compound  space group  case  functional  remark  result  expt.
Cu3TaS3Se  R3m, #160  -  r²SCAN  without LO-TO splitting  highest optical phonon frequency at Γ 416 cm^-1  -
LiAsF6  R-3, #148  -  PET-OMAD-S+D3(BJ) (machine-learned potential)  -  lowest Γ-point phonon frequency excluding acoustic modes (imaginary reported as negative) 108.0 cm^-1  -
Zr3Ti2Cu  P4/mmm, #123  -  PBEsol  -  density of states within about 0.4 eV of the Fermi energy 1.169 states/eV per atom; Γ-point frequency of the computational cell's topmost phonon branch 233.1 cm^-1  -
Ti2WAl3  Cmmm, #65  -  r²SCAN  -  density of states within about 0.2 eV of the Fermi energy 0.654 states/eV per atom; unscreened plasma energy averaged over polarisation directions 4.522 eV; ρ × λ (directional average) 11.14 10⁻¹⁶ Ω m²  -
Cu2NiZrO4  P2/m, #10  -  revPBE0  -  calculated energy band gap 3.9 eV  -
LaPtSi3  I4mm, #107  -  r2SCAN+SOC  -  calculated energy band gap 0.0 eV  -
RbK3Zn2As2H2  Pm, #6  -1.2% uniaxial strain parallel to [001]  HSE06  -  calculated minimum direct band gap 2.531 eV  -
Hf2V2N3  I4/mmm, #139  -  r²SCAN  -  density of states within about 0.2 eV of the Fermi energy 0.509 states/eV per atom  -
CoNi2Ga  P4/mmm  -  r2SCAN+SOC  -  calculated energy band gap 0.0 eV  -
V3Ta2MoC6  P4mm, #99  -  PBEsol+DMFT  -  calculated energy band gap 0.0 eV  -
TaNb5C3  R3  -  PBEsol  -  density of states within about 0.2 eV of the Fermi energy 0.401 states/eV per atom; arithmetic mean of the Voigt and Reuss shear moduli 93.14 GPa; Young's modulus E in the Hill approximation 247.5 GPa; stiffness matrix element C11 439.5 GPa; stiffness matrix element C12 155.3 GPa; stiffness matrix element C13 132.2 GPa  -
NbGe2  Fddd, #70  -  HSEsol+SOC  -  calculated energy band gap 0.0 eV  NbGe2 (phase not stated): band gap 0 eV (metallic, no gap)
CaVZnF6  P312, #149  -  PBEsol  -  compression modulus 79 GPa  -
vacancy-ordered double perovskite Rb2TiCl6  -  -  r²SCAN  -  V/N 28 Å³/atom  volume 27.13 Å³/atom (diffraction)
MgIn2SiO6  R3  -  PBEsol  -  stiffness matrix element C13 75.25 GPa; stiffness matrix element C33 221.3 GPa; stiffness matrix element C44 82.59 GPa; Poisson's ratio ν_H in the Hill approximation 0.260; v_L (polycrystal) 6.792 km s⁻¹; transverse sound velocity v_t of the polycrystalline aggregate 3.870 km s⁻¹  -
Zn2CdTe3  Cmc21  -  LDA  -  lowest Γ-point phonon frequency excluding acoustic modes (imaginary reported as negative) 31.81 cm^-1  -
MgNb2O5  Cmcm, #63  -  PBEsol  doubtful: the gap is so narrow that the bands may be crossed or inverted  calculated minimum direct band gap 0.170 eV  -
ZnGa2S2Te2  C2, #5  -  PET-OMAD-S+D3(BJ) (machine-learned potential)  -  lowest Γ-point phonon frequency excluding acoustic modes (imaginary reported as negative) 62.48 cm^-1  -
WNb2C3  Cm  -  PBEsol  -  bulk resistivity at room temperature 39 micro-ohm cm  -
BaPdO3  P63mc, #186  -2.4% uniaxial strain parallel to [11-20]  PBEsol  -  energy difference ΔE with respect to the unstrained lattice 2.908 meV/atom; σ_uniaxial (tensile > 0) -2.685 GPa  -
Ni2SiO4 spinel  -  -0.8% equibiaxial strain in (110)  PBEsol  -  max. atomic spin moment m_s 1.577 Bohr magnetons; energy difference ΔE with respect to the unstrained lattice 1.286 meV/atom; mean biaxial stress (tension positive) -2.810 GPa  unstrained Ni2SiO4 (Pnma): ordered moment 2.03 μB (for Ni, 2 K, neutron powder diffraction)
K2BaSnI6  R3, #146  -  AM05  -  V/N 49 Å³/atom  -
Pd6AgAu3Sn2  Cm, #8  -  r²SCAN  -  lowest Γ-point phonon frequency excluding acoustic modes (imaginary reported as negative) 46.36 cm^-1  -
zincblende SiGe  F-43m, #216  +3.6% equibiaxial strain in (111), other strain components zero  WC  -  energy difference ΔE with respect to the unstrained lattice 32.80 meV/atom; mean biaxial stress (tension positive) 6.301 GPa  -